First-principles data

| Formula | Space group | System | measured | Method | Remark | Result |
|---|---|---|---|---|---|---|
| Zr4HfC2N3 | I4/mmm | - | - | r2SCAN meta-GGA | - | mean atomic volume 12.3 Å3/atom |
| nickel cobalt boride NiCoB2 | P21/m | - | - | GGA-PBE | - | average Ni-site bond length (7 nearest neighbors) 2.151 Å |
| Fe3C2 | I4/mmm | +1.5% biaxial strain in the (001) plane | - | GGA-PBE | - | calculated band-gap energy 0.00 eV |
| W2MoGeSi5 | Cm | - | - | rVV10 | - | average DOS within approximately ±0.2 eV of the Fermi level 0.101 states/eV per atom |
| Pt | - | - | a = 3.92 Å (fcc), density 21.5 g/cm³ (cubic, 298 K) | GGA-PBEsol | - | lattice parameter a 3.917 Å; calculated density 21.56 g cm⁻³; mean nearest-neighbour (NN) spacing 2.770 Å |
| Cd4Se3Te | P3m1 | (0001) in-plane biaxial strain of +1.2% | - | PET-OMAD-S (machine-learned potential) | - | mean atomic volume 30.0 Å3/atom |
| ZrGeC2 | P63mc | at a pressure of 6 GPa | - | r2SCAN meta-GGA | - | calculated band-gap energy 1.32 eV |
| Ge3Si3N8 | R3 | (0001) in-plane biaxial strain of -1.2% | - | HSE06@PBE | - | calculated band-gap energy 4.49 eV |
| Ag2GeO3 | Cmc21 | - | - | PBE+D3 | doubtful: it includes the strain energy of another functional's geometry | formation energy -0.83 eV atom⁻¹ |
| AgIn2Sn intermetallic | Cmmm | - | - | PET-OMat-S (machine-learned potential) | doubtful: it relaxed to a cell whose proportions differ from the given one's by over 8% | formation energy 0.06 eV atom⁻¹ |
| YPt2 | Fd-3m | - | - | GGA-PBEsol | - | average DOS within approximately ±0.2 eV of the Fermi level 0.562 states/eV per atom; Voigt–Reuss–Hill shear modulus 87.66 GPa; VRH-averaged elastic modulus E 227.1 GPa; elastic constant C11 272.5 GPa; elastic constant C12 141.1 GPa; elastic constant C44 106.3 GPa |
| VWC2 | Pmm2 | - | - | LAK | - | mean atomic volume 10.1 Å3/atom |
| GeSc2Se2Te2 | Pmm2 | -0.75% biaxial strain in the (010) plane | - | GGA-PBE | doubtful: the gap is so narrow that the bands may be crossed or inverted | calculated band-gap energy 0.11 eV |
| yttrium niobium oxide YNbO4 | P21 | - | - | GGA-PBE | doubtful: it includes the strain energy of another functional's geometry | formation energy -3.01 eV atom⁻¹ |
| ScPb2TaO6 | Amm2 | - | - | PBEsol0 | - | calculated band-gap energy 4.47 eV |
| PbSiGe2 | R3m | - | - | GGA-PBE | - | lowest Γ-point phonon frequency excluding acoustic modes (imaginary reported as negative) 45.25 cm⁻¹ |